Computed values

tetragonal BiIn₂Au₂Sb in P-4m2 | HSE06 (remark: without LO-TO splitting) | highest phonon wavenumber at q = 0 (without LO–TO splitting): 132 cm-1
Ga2SbBi in I-42d | PBEsol (remark: without LO-TO splitting) | highest phonon wavenumber at q = 0 (without LO–TO splitting): 209 cm-1
trigonal SnTlScBr₆ in P312, +0.75% [1-100] uniaxial strain | PBEsol (remark: without LO-TO splitting) | highest phonon wavenumber at q = 0 (without LO–TO splitting): 228 cm-1
hexagonal Al₂O₃ in P6₃/mmc | BLYP (remark: without LO-TO splitting) | highest phonon wavenumber at q = 0 (without LO–TO splitting): 781 cm-1 [experimental value: Al2O3 (corundum, R-3c): highest zone-centre phonon 751 cm⁻¹ (ceramic, Raman backscattering)]
trigonal Zn₃CdS₃Te in P3m1 | PBEsol (remark: without LO-TO splitting) | highest phonon wavenumber at q = 0 (without LO–TO splitting): 323 cm-1
tetragonal Hg₂GeSiAs₄ in I-42m, in the Cd₂GeSiAs₄ lattice | PBEsol (remark: without LO-TO splitting) | highest phonon wavenumber at q = 0 (without LO–TO splitting): 363 cm-1
InAlP2 in I-42d, -1.5% biaxial strain in the (001) plane | HSE06 (remark: without LO-TO splitting) | highest phonon wavenumber at q = 0 (without LO–TO splitting): 453 cm-1
tetragonal LiKS in P4/nmm | PET-OMAD-S (machine-learned potential) (remark: without LO-TO splitting) | highest phonon wavenumber at q = 0 (without LO–TO splitting): 399 cm-1
Zr3Ti3SiAs2 in P-62m | SevenNet-0 (machine-learned potential) (remark: without LO-TO splitting) | highest phonon wavenumber at q = 0 (without LO–TO splitting): 337 cm-1
rhombohedral Cd₅STe₄ in R3m | CHGNet 0.3.0 (machine-learned potential) (remark: without LO-TO splitting) | highest phonon wavenumber at q = 0 (without LO–TO splitting): 190 cm-1
orthorhombic In₃TlBr₄ in Cmmm | MACE-MPA-0 (machine-learned potential) (remark: without LO-TO splitting) | highest phonon wavenumber at q = 0 (without LO–TO splitting): 91 cm-1
rhombohedral Ga₄BP₄Sb in R3m, under 12 GPa pressure | r²SCAN (remark: without LO-TO splitting) | highest phonon wavenumber at q = 0 (without LO–TO splitting): 625 cm-1
trigonal SnGa₂Au₂ in P-3m1 | PBEsol (remark: without LO-TO splitting) | highest phonon wavenumber at q = 0 (without LO–TO splitting): 162 cm-1
B2 MnNi, -0.8% [110] uniaxial strain | HSE06 (remark: without LO-TO splitting) | highest phonon wavenumber at q = 0 (without LO–TO splitting): 261 cm-1
rhombohedral In₄HgAs₄Se in R3m, in the HgIn₄As₄S lattice | r²SCAN (remark: without LO-TO splitting) | highest phonon wavenumber at q = 0 (without LO–TO splitting): 232 cm-1
Sc2TiO5 in Cmc21 | HSE06 (remark: without LO-TO splitting) | highest phonon wavenumber at q = 0 (without LO–TO splitting): 949 cm-1